{"formula": "LaCuO3", "sg": "Ama2", "xc": "revPBE0", "computed bandgap energy [eV]": 3.20}
{"formula": "KGaSSe", "sg": "R3m, no. 160", "xc": "HISS", "computed bandgap energy [eV]": 2.22}
{"formula": "InGa3P2As2", "sg": "Cm, no. 8", "xc": "HSE06 hybrid DFT", "computed bandgap energy [eV]": 1.51}
{"formula": "KGaGeSe3S", "sg": "P1, no. 1", "xc": "HISS", "computed bandgap energy [eV]": 3.80}
{"formula": "K2Bi2O5", "sg": "P1", "xc": "DD-RSH-CAM", "computed bandgap energy [eV]": 4.56}
{"formula": "4H-Ge", "sg": "P63/mmc, no. 194", "case": "-2.4% uniaxial strain along [11-20], other dimensions held", "xc": "GW (G₀W₀@HSE06)", "computed bandgap energy [eV]": 0.77}
{"formula": "YNb2Ge2", "sg": "I4/mmm", "xc": "HSE06 hybrid DFT", "computed bandgap energy [eV]": 0.00}
{"formula": "Ta2V3Re", "sg": "R-3m, no. 166", "xc": "PBEsol+DMFT", "computed bandgap energy [eV]": 0.00}
{"formula": "Ag2TlBiCl6", "sg": "R3, no. 146", "case": "+1% biaxial strain in the (0001) plane", "xc": "DFT-LDA", "computed bandgap energy [eV]": 2.37}
{"formula": "Sr2CaSSe2", "sg": "C2/c, no. 15", "xc": "r2SCAN meta-GGA", "computed bandgap energy [eV]": 2.64}
{"formula": "Cd3HgTe4", "sg": "R3m", "xc": "r2SCAN0", "computed bandgap energy [eV]": 1.79, "lab value": "Cd0.75Hg0.25Te (alloy, F-43m): optical gap = 1.15 eV (film, electrodeposited as x = 0.72, annealed at 300 C with Hg loss, optical absorption)"}
{"formula": "WHfVO6", "sg": "P312, no. 149", "xc": "PBEsol+SOC", "remark": "not the ground state", "computed bandgap energy [eV]": 0.00}
{"formula": "Ti3W5", "sg": "Im-3m", "xc": "HISS", "computed bandgap energy [eV]": 0.00}
{"formula": "ordered Hg0.5Zn0.5S", "sg": "I-42d, no. 122", "xc": "DFT (PBEsol)", "computed bandgap energy [eV]": 0.56}
{"formula": "ordered Mg0.5Hg0.5Te", "sg": "R3m, no. 160", "case": "on the lattice of MgCdTe2", "xc": "HSE06 hybrid DFT", "computed bandgap energy [eV]": 1.00}
{"formula": "SrRu2O6", "sg": "P-31m, no. 162", "case": "+1.6% biaxial strain in the (10-10) plane, other dimensions held", "xc": "HSE06 hybrid DFT", "remark": "doubtful: the cell isn't fully relaxed", "computed bandgap energy [eV]": 0.00, "lab value": "unstrained SrRu2O6 (P-31m): band gap = 0.4 eV (single crystal, 10 K, Ru L3 RIXS)"}
{"formula": "SbSeBr", "sg": "P3m1, no. 156", "xc": "r2SCAN+D3(BJ)", "computed bandgap energy [eV]": 1.10, "lab value": "SbSeBr (SbSI type, Pnma): band gap = 1.84 eV"}
{"formula": "BaCaAg2Te2F2", "sg": "P4mm, no. 99", "xc": "GLLB-SC", "computed bandgap energy [eV]": 2.64}
{"formula": "In3GaTeSe2S", "sg": "Pm, no. 6", "xc": "HSE06 hybrid DFT", "computed bandgap energy [eV]": 1.59}
{"formula": "alpha-cristobalite SiO2", "xc": "r2SCAN-L", "computed bandgap energy [eV]": 5.99, "lab value": "SiO2 (amorphous, fused silica): band gap = 9.0 eV (298 K)"}
{"formula": "CaLuZn", "sg": "I4mm, no. 107", "case": "on the lattice of CaLaZn", "xc": "WC", "computed bandgap energy [eV]": 0.00}
{"formula": "HfTaSi", "sg": "P4/nmm, no. 129", "xc": "SCAN", "computed bandgap energy [eV]": 0.00}
{"formula": "Sr2CaAu3Si6", "sg": "C2/m, no. 12", "xc": "DFT-LDA", "computed bandgap energy [eV]": 0.00}
{"formula": "CoAl2", "sg": "P4/mmm, no. 123", "xc": "HSE06 hybrid DFT", "computed bandgap energy [eV]": 0.00}
{"formula": "BeZnS2", "sg": "R3m, no. 160", "xc": "DD-RSH-CAM", "computed bandgap energy [eV]": 4.42}
{"formula": "Ni2In3", "sg": "P-3m1, no. 164", "case": "+1.6% uniaxial strain along [11-20]", "xc": "M06-SX", "computed bandgap energy [eV]": 0.00}
{"formula": "Al2NP", "sg": "Pmc21", "case": "at 4 GPa", "xc": "DD-RSH-CAM", "computed bandgap energy [eV]": 1.46}
{"formula": "Mg2ZnAs2", "sg": "P3m1", "xc": "N12-SX", "computed bandgap energy [eV]": 1.10}
{"formula": "Na2LaSbTe4", "sg": "P2/m, no. 10", "xc": "HSE06 hybrid DFT", "computed bandgap energy [eV]": 1.33}
{"formula": "V2AlC MAX phase", "sg": "P63/mmc, no. 194", "case": "-1.5% biaxial strain in the (11-20) plane", "xc": "TM", "computed bandgap energy [eV]": 0.00, "lab value": "unstrained V2AlC (MAX phase, P63/mmc): band gap = 0 eV (a metal, no gap)"}
{"formula": "MnRh2Si", "sg": "Fm-3m, no. 225", "xc": "r2SCAN meta-GGA", "computed bandgap energy [eV]": 0.00}
{"formula": "HfPtSSe3", "sg": "P3m1", "case": "at 1.5 GPa", "xc": "r2SCAN+D3(BJ)", "computed bandgap energy [eV]": 0.27}